Calculated properties

[PET-MAD-S 1.6 (machine-learned potential)] PbSi6C3Ge4 (space group R3m) (remark: without LO-TO splitting): highest Γ-point phonon frequency = 816 cm-1
[PET-OMAD-S+D3(BJ) (machine-learned potential)] Sc2InAlN4 (space group Cm) (remark: without LO-TO splitting): highest Γ-point phonon frequency = 655 cm-1
[MACE-MPA-0 (machine-learned potential)] CuFeNi4 (space group Pmmm) (remark: without LO-TO splitting): highest Γ-point phonon frequency = 251 cm-1
[r²SCAN] Cd3Hg3Se5Te (space group P3m1) (remark: without LO-TO splitting): highest Γ-point phonon frequency = 188 cm-1
[WC] Cd3BN3 (space group P4/mmm) (remark: without LO-TO splitting): highest Γ-point phonon frequency = 1668 cm-1
[PET-OMat-S (machine-learned potential)] WRhNi2 (space group I4/mmm) (remark: without LO-TO splitting): highest Γ-point phonon frequency = 230 cm-1
[PET-OMat-S (machine-learned potential)] Zr2CoRuSi2 (space group C2/m) (remark: without LO-TO splitting): highest Γ-point phonon frequency = 387 cm-1
[r²SCAN] Ba2GaNbO6 (space group P4/mmm), uniaxially strained by -2.4% along [100], zero transverse strain (remark: without LO-TO splitting): highest Γ-point phonon frequency = 694 cm-1
[PET-OMat-S+D3(BJ) (machine-learned potential)] Sc4S3Te3 (space group Cm) (remark: without LO-TO splitting): highest Γ-point phonon frequency = 325 cm-1
[PET-OMAD-S (machine-learned potential)] Sc4AsTeSeS (space group P2/m) (remark: without LO-TO splitting): highest Γ-point phonon frequency = 345 cm-1
[MACE-MPA-0 (machine-learned potential)] NbCr2B4 (space group Immm) (remark: without LO-TO splitting): highest Γ-point phonon frequency = 800 cm-1
[PET-OMat-S (machine-learned potential)] AgCuHgGeS4 (space group Ama2) (remark: without LO-TO splitting): highest Γ-point phonon frequency = 323 cm-1
[MACE-MPA-0 (machine-learned potential)] MnFe5Co2 (space group Pmmm) (remark: without LO-TO splitting): highest Γ-point phonon frequency = 279 cm-1
[MACE-MPA-0 (machine-learned potential)] CoCuAl (space group Imma) (remark: without LO-TO splitting): highest Γ-point phonon frequency = 390 cm-1
[WC] tetragonal platinous sulfide (remark: without LO-TO splitting): highest Γ-point phonon frequency = 472 cm-1
[BEEF-vdW] TaRh2Al (space group P4/mmm) (remark: without LO-TO splitting): highest Γ-point phonon frequency = 326 cm-1
[PET-OMat-S (machine-learned potential)] MnIr3Al2 (space group P-3m1) (remark: without LO-TO splitting): highest Γ-point phonon frequency = 317 cm-1
[SevenNet-0 (machine-learned potential)] ErNiGa5 (space group P4/mmm) (remark: without LO-TO splitting): highest Γ-point phonon frequency = 224 cm-1
[MACE-MPA-0 (machine-learned potential)] BaCrPO6 (space group P312) (remark: without LO-TO splitting): highest Γ-point phonon frequency = 710 cm-1
[r²SCAN] U2OsC2 (space group I4/mmm), +1.2% equibiaxial strain in (001) (remark: doubtful; without LO-TO splitting): highest Γ-point phonon frequency = 605 cm-1
[PET-OMat-S (machine-learned potential)] CoRh4Ni2Cu (space group P4mm) (remark: without LO-TO splitting): highest Γ-point phonon frequency = 256 cm-1
[LDA] gray selenium (Se) (remark: without LO-TO splitting): highest Γ-point phonon frequency = 199 cm-1 [experimental value: highest zone-centre phonon = 236 cm⁻¹ (chain-structured selenium, powder, Raman spectroscopy)]
[MACE-MPA-0 (machine-learned potential)] Mg2NiO4 (space group Cmmm) (remark: without LO-TO splitting): highest Γ-point phonon frequency = 460 cm-1
[rVV10] xenon(IV) fluoride (space group I4/m) (remark: without LO-TO splitting): highest Γ-point phonon frequency = 490 cm-1